We ran r2SCAN meta-GGA on rhombohedral Y4Cu2ZnAl (No. 166) (remark: metallic, and in good metals electrons carry most of the heat) and found that its K/μ is 2.06, its longitudinal sound velocity vL is 4.59 km/s, its transverse speed of sound is 2.49 km/s, its average elastic wave velocity vm is 2.78 km/s, its Debye temperature θD is 295 K and its lower limit of lattice thermal conductivity is 0.68 W/m-K.

We ran r2SCAN meta-GGA on cubic Cu3MoS4 (No. 215) and found that its L* is 61, its CIE 1976 a* coordinate is -4, its color parameter b* is -10 and its CIELAB chroma C* is 11.

We ran r2SCAN meta-GGA on hexagonal LuNi5 (No. 191) and found that its density of states at the Fermi level is 0.72 per eV per atom.

When monoclinic FeTe3O7Br (No. 14) is calculated with r²SCAN+U, the avg. Bader vol. (Fe) is 8.8 Å3, the avg. Bader vol. (Te) is 18.8 Å3, the avg. Bader vol. (Br) is 38.3 Å3 and the avg. Bader vol. (O) is 15.4 Å3.

When rhombohedral Mn3SnO8 (No. 166) is calculated with r²SCAN+U, the conduction-band effective mass parallel to the ab plane is 1.6 m_0 and the electron m* (∥ c) is 11 m_0.

When BaAuAl2Sn (I4mm) is calculated with r2SCAN meta-GGA, the L* is 80, the CIE 1976 a* coordinate is 1, the color parameter b* is 1 and the CIELAB chroma C* is 2.

We ran r2SCAN meta-GGA on monoclinic Nb6CP2 (No. 12) and found that its shortest Nb–C bond length is 2.20 Å and its shortest Nb–P bond length is 2.54 Å.

When hexagonal Y3Mg3PdCu2 (No. 189) is calculated with r2SCAN meta-GGA, the wavelength of the reflectance dip is 420 nm and the R at the reflectance dip is 41 %.

We ran r2SCAN meta-GGA on monoclinic Hf8C4N3 (No. 12) and found that its avg. Bader vol. (Hf) is 12.6 Å3, its avg. Bader vol. (C) is 13.7 Å3 and its avg. Bader vol. (N) is 12.6 Å3.

We ran r²SCAN+U+rVV10 shifted to the HSE06 gap on ZnMoF6 (C2/m) and found that its refractive index for 589 nm light polarised parallel to the b-axis is 1.60, its refractive index at 36° from [001] at a wavelength of 589 nm is 1.68 and its principal refractive index at 589 nm (49° from a) is 1.70.

We ran r2SCAN meta-GGA on monoclinic ScZr2Ag (No. 8) and found that its bare plasma frequency ωpl is 2.52 eV, its rms band velocity at the Fermi level is 2.61 ×10⁵ m/s, its bulk resistivity × electron mean free path is 22.2 ×10⁻¹⁶ Ω m², its smallest principal plasma frequency is 2.14 eV, its largest principal value of ωp is 2.83 eV and its ρλ product along the best axis is 17.2 ×10⁻¹⁶ Ω m².

When NaOsH2Br8 (C2/m) is calculated with r²SCAN+rVV10, the separation of the two highest valence bands in the VBM spin channel is 0.12 eV.

When In (Fmmm) is calculated with r2SCAN meta-GGA, the electric field gradient Vzz at In is 1.92 ×10²¹ V/m², the ηQ(In) is 0.10, the magnitude of the In quadrupole coupling constant is 35.8 MHz and the highest ν_NQR(In) is 5.96 MHz. Measurements on In (I4/mmm) find a quadrupole coupling of 45.24 MHz (for In, for ¹¹⁵In, at 4.2 K, by nuclear quadrupole resonance, on a polycrystal).

We ran r2SCAN meta-GGA on tetragonal SrVH2O (No. 140) and found that its hole effective mass mh* in the (001) plane is 13 m_0 and its mh* along c is 3.9 m_0.

When Ti4WRu3 (P4/mmm) is calculated with r2SCAN meta-GGA, the shear modulus μ is 102 GPa, the Young modulus is 265 GPa, the ν is 0.30, the crystallographic density Dx is 9.52 g/cm3, the bulk modulus B is 222 GPa and the universal anisotropy index A^U is 0.13.

We ran r2SCAN meta-GGA on trigonal ordered Ba0.5Ca0.5CuAs (No. 164) and found that its Ba 5d projected DOS at the Fermi level (states/eV per Ba atom) is 0.25, its Ca 3d projected DOS at the Fermi level (states/eV per Ca atom) is 0.016, its Cu 3d projected DOS at the Fermi level (states/eV per Cu atom) is 0.018, its As 4s projected DOS at the Fermi level (states/eV per As atom) is 0.001 and its As 4p projected DOS at the Fermi level (states/eV per As atom) is 0.039.

We ran r²SCAN+U on rhombohedral TlNi2IrO6 (No. 146) and found that its magnetic moment per atom is 0.20 Bohr magnetons per atom.

When trigonal Tl3CaNi2F9 (No. 164) is calculated with r²SCAN+U, the mean local plus induced spin moment per Ni atom is 2 Bohr magnetons.

When rhombohedral Th2GeSe (No. 166) is calculated with r²SCAN+rVV10, the L* is 64, the CIE 1976 a* coordinate is 0.00, the color parameter b* is -2 and the CIELAB chroma C* is 2.

We ran r2SCAN meta-GGA on langasite-type La3Zn3Ge2SbO14 and found that its antimony 5p occupation number per atom is 1.0, its DOS-weighted average of E − E_VBM over occupied Sb 5p states is -4.19 eV, its oxygen 2p occupation number per atom is 5.0 and its DOS-weighted average of E − E_VBM over occupied O 2p states is -2.30 eV.

When KAuCl2 (R-3m) is calculated with r²SCAN+rVV10, the valence-band separation Ev1 − Ev2 is 0.30 eV.

When monoclinic NiP4O12 (No. 15) is calculated with r²SCAN+U, the elastic tensor component C46 is -3.9 GPa.

We ran r²SCAN+rVV10 shifted to the HSE06 gap on tetragonal Cs2IrBr2F4 (No. 139) and found that its real part of the refractive index at 589 nm with the electric field perpendicular to c is 1.73 and its refractive index n in the crystallographic c direction at λ = 589 nm is 2.06.

When tetragonal ordered Zr0.2Ti0.8Fe (No. 123) is calculated with r2SCAN meta-GGA, the Im ε_inter at ħω = 3 eV is 19 and the Im ε_inter at ħω = 5 eV is 8.8.

When triclinic Zn3Al5 (No. 2) is calculated with r2SCAN meta-GGA, the unscreened Drude plasma frequency ħω_p is 7.39 eV, the unscreened plasma energy (minimum over polarisation directions) is 6.51 eV, the lowest plasmon energy is 14.67 eV, the Q_LSP (−ε′/ε″) at 633 nm is 1.8, the solar-weighted absorptance of an optically thick sample is 12 % and the fraction of daylight transmitted by a 10-nm-thick film is 8 %.

When monoclinic CuNb4Se8 (No. 12) is calculated with r²SCAN+rVV10, the σ_abs/V for a small spherical nanoparticle in water at λ = 400–700 nm is 7.2 μm²/μm³ and the σ_abs/V for a small spherical nanoparticle in water at λ = 700–1350 nm is 4.1 μm²/μm³.

When monoclinic BaMg3Al (No. 11) is calculated with r2SCAN meta-GGA, the Im ε_inter at ħω = 3 eV is 8.9 and the Im ε_inter at ħω = 5 eV is 2.1.

We ran r²SCAN shifted to the HSE06 gap on trigonal Er2O2Se (No. 164) (remark: 4f levels left out) and found that its direct-transition absorption onset at α = 1 × 10⁴ cm⁻¹ is 4.15 eV, its theoretical optical absorption onset relative to Eg is 1.01 eV, its direct-transition absorption onset at α = 10 × 10⁴ cm⁻¹ is 4.92 eV, its optical absorption coefficient for vertical transitions at a wavelength of 589 nm is 0.00 per μm and its maximum theoretical PV efficiency for a 0.5-micrometer-thick absorber (direct absorption only) is 0.2 %.

When BaLa2BeO5 (P21/c) is calculated with r2SCAN meta-GGA, the barium 5p occupation number per atom is 5.8, the DOS-weighted average of E − E_VBM over occupied Ba 5p states is -10.68 eV, the lanthanum 5d occupation number per atom is 1.2, the DOS-weighted average of E − E_VBM over occupied La 5d states is -2.10 eV, the lanthanum 4f occupation number per atom is 0.2 and the DOS-weighted average of E − E_VBM over occupied La 4f states is -1.24 eV.

We ran r2SCAN meta-GGA on rhombohedral Ti2InN (No. 166) and found that its unscreened Drude plasma frequency ħω_p is 3.36 eV, its unscreened plasma energy (minimum over polarisation directions) is 3.26 eV, its lowest plasmon energy is 14.66 eV, its solar-weighted absorptance of an optically thick sample is 45 %, its fraction of daylight transmitted by a 10-nm-thick film is 20 % and its bandwidth of hyperbolic dispersion is 0.00 eV.

We ran r²SCAN+rVV10 on trigonal Au3Bi5Sb (No. 157) and found that its DOS at the Fermi level (SOC included) is 0.50 per eV per atom.

When MnIr5 (Cm) is calculated with r2SCAN meta-GGA, the density of states at the Fermi level is 0.95 per eV per atom.